Computed values

HSEsol predicts that AlGa3SbP3 [R3m, no. 160] has a computed smallest valence-to-conduction band gap at the same k-point of 1.094 eV.

PBE predicts that NaTi2O3 [P-3m1, no. 164] ([11-20] axis strained uniaxially by -2.4%) has a V/N of 10.4 Å³ per atom.

AM05 predicts that Co6HfZr2Si6 [C2/m] (+1.6% biaxial strain in the (001) plane) has a N(E) within ~0.4 eV of EF of 0.626 states/eV per atom.

PBE predicts that η-AuSn4 [Ccce] (+1.6% biaxial strain in the (010) plane, other dimensions held) has a mean nearest-neighbour (NN) spacing of 2.935 Å, a shortest Sn–X distance (X in the first shell) of 2.935 Å and a maximum first-shell bond length around tin of 3.128 Å.

PBE gives PdNi3Ge2Si2 [Pm, no. 6] a formation energy from the elements of -0.39 eV atom⁻¹.

GLLB-SC predicts that wurtzite CuCl [P63mc] has a computed band gap Eg of 2.54 eV. When CuCl (F-43m) is measured, the band gap is 3.35 eV (bulk).

GLLB-SC gives Cd3Zn3STe5 [Cm, no. 8] a computed band gap Eg of 1.35 eV.

PET-OMAD-S (machine-learned potential) gives W3MoO12 [P4] (-0.5% biaxial strain in the (001) plane) a V/N of 13.5 Å³ per atom.

GFN1-xTB (tight binding) gives SnSi11 [Cm, no. 8] a V/N of 22.6 Å³ per atom.

LDA (VWN) gives ZrSnS2Se2 [P3m1] (+2% uniaxial strain along [1-100]) a computed band gap Eg of 0.32 eV.

PBE+D3(BJ) predicts that W4S7Se [P3m1, no. 156] (sheared by +3.6% between the [1-100] and [0001] axes) (remark: doubtful: the k-points may have missed a band edge, or a crossing of bands) has an electron effective mass m* of 0.55 m_e.

PW91 gives HfMoCN [P-6, no. 174] (at p = 12 GPa) a computed band gap Eg of 0.00 eV.

HSE06 gives MgSiN2 [P3m1, no. 156] a computed smallest valence-to-conduction band gap at the same k-point of 2.755 eV. When MgSiN2 (Pna21) is measured, the smallest direct gap is 6.35 eV (film, optical transmittance).

PBEsol gives PtPdSi [Pm, no. 6] (biaxially strained by +0.75% in the (001) plane) a lattice constant a of 6.436 Å, a lattice constant b of 3.546 Å, a c of 6.434 Å, a crystallographic density Dx of 12.87 g/cc, a mean nearest-neighbour (NN) spacing of 2.436 Å and a shortest Pt–X distance (X in the first shell) of 2.376 Å.

r²SCAN+rVV10 gives wurtzite InP [P63mc, no. 186] a Voigt–Reuss–Hill shear modulus of 33.74 GPa, an E_Hill of 87.30 GPa, an elastic stiffness constant C11 of 119.5 GPa, an elastic stiffness constant C12 of 52.09 GPa and an elastic stiffness constant C13 of 38.24 GPa. When InP (F-43m) is measured, the shear modulus is 33 GPa and the Young's modulus is 89 GPa.

PBE predicts that CdZnPt2F12 [P-1, no. 2] (biaxially strained by -1.5% in the (001) plane) has a lattice constant a of 5.124 Å, a lattice constant b of 5.509 Å, a c of 9.323 Å, a crystallographic density Dx of 5.915 g/cc, a mean nearest-neighbour (NN) spacing of 1.988 Å and a shortest Cd–X distance (X in the first shell) of 2.250 Å.

PBEsol predicts that In3GaO6 [R3, no. 146] has a lattice constant a of 5.392 Å, a c of 14.23 Å, a crystallographic density Dx of 7.093 g/cc and a mean nearest-neighbour (NN) spacing of 2.050 Å.

PBE predicts that InGaPAs [R3m] has a formation energy from the elements of -0.25 eV atom⁻¹.

r2SCAN predicts that TaWSe2Te2 [P-6m2, no. 187] has a N(E) within ~0.2 eV of EF of 0.817 states/eV per atom.

SevenNet-0 (machine-learned potential) gives GaAlN2 [R3m, no. 160] (R3m site ordering, fraction of unlike pairs = 50%) a total energy with respect to the R3m configuration with 38% unlike-atom pairs of 0.157 meV per atom.

PET-OMAD-S (machine-learned potential) predicts that WTiSi4 [Cmme, no. 67] has a Voigt–Reuss–Hill shear modulus of 98.30 GPa, an E_Hill of 247.2 GPa, a Poisson's ratio (Voigt–Reuss–Hill average) of 0.257, a speed of sound (longitudinal, polycrystalline) of 6.556 km s⁻¹, a speed of sound (shear waves, polycrystal) of 3.748 km s⁻¹ and a θD^el of 519.3 K.

LDA gives Cd2ZnTe3 [Imm2, no. 44] a V/N of 31.3 Å³ per atom.

PBEsol+D3(BJ) predicts that AuInO2 [P63/mmc, no. 194] (remark: doubtful: it includes the strain energy of another functional's geometry) has a formation energy from the elements of -0.98 eV atom⁻¹.

rSCAN predicts that IrCo2 [Immm, no. 71] has a total magnetic moment per atom of 0.00 μ_B/atom.

PBEsol predicts that zinc-blende CdS [F-43m] (+1.5% biaxial strain in the (111) plane) (remark: without LO-TO splitting) has a highest phonon wavenumber at q = 0 (without LO–TO splitting) of 228 cm⁻¹. Experimentally, CdS (F-43m) has a highest zone-centre phonon of 246 cm⁻¹ (film, 4.1 nm, 100 K, in situ resonant Raman).

rVV10+U gives YTiAl2O6 [I-42m, no. 121] an electron effective mass m* of 1.48 m_e.

r2SCAN predicts that Zr3Ge3N8 [R3, no. 146] (biaxially strained by -2% in the (0001) plane) has a computed band gap Eg of 2.76 eV.

PBEsol gives A-Nd2O3 a total magnetic moment per atom of 1.20 μ_B/atom.

MACE-MPA-0 (machine-learned potential) gives In3AlN4 [Cm, no. 8] a V/N of 14.6 Å³ per atom.

PBE gives Sr2FeVO6 [P4/mmm, no. 123] (at p = 8 GPa) a total magnetic moment per atom of 0.29 μ_B/atom.

PBE predicts that Al3P2As [P3m1] has an electron effective mass m* of 0.32 m_e.

HSEsol predicts that Cu2InGaO4 [P-3m1, no. 164] has a computed smallest valence-to-conduction band gap at the same k-point of 2.954 eV.